At the DFT-PBEsol level, TaGeSi in No. 107 shows an average volume per atom of 15.1 Å³/atom.
According to DFT-PBEsol, stishovite (SiO2) in No. 136 (-1% [100] uniaxial strain) has an average volume per atom of 7.8 Å³/atom. In the lab, unstrained SiO2 (P42/mnm) shows a volume of 7.77 Å³/atom (diffraction).
According to r²SCAN+D3(BJ), K2S (potassium sulfide) in No. 225 (at a pressure of 2 GPa) has an average volume per atom of 30.3 Å³/atom. Experiment gives K2S (Fm-3m) at ambient pressure a volume of 33.65 Å³/atom (diffraction).
According to DFT (LDA), Nb in No. 229 has an average volume per atom of 17.1 Å³/atom. As measured, it has a volume of 17.98 Å³/atom (diffraction).
At the DFT-PBEsol level, Ti2WAl5 in P4/mmm shows an average volume per atom of 15.4 Å³/atom.
At the rigid-ion Morse (force field) level, Ruddlesden-Popper Ba2SnO4 (+1.6% [001] uniaxial strain) shows an average volume per atom of 16.5 Å³/atom. Experimentally, unstrained Ba2SnO4 (I4/mmm) has a volume of 16.17 Å³/atom (diffraction).
At the optB88-vdW level, Tl in P63/mmc shows an average volume per atom of 31.7 Å³/atom. In the lab, Tl (P63/mmc) shows a volume of 28.04 Å³/atom (5 K, diffraction).
At the rigid-ion Morse (force field) level, antifluorite Li2O (at a pressure of 6 GPa) shows an average volume per atom of 7.9 Å³/atom. When Li2O (Fm-3m) at ambient pressure is measured, the volume is 8.18 Å³/atom (diffraction).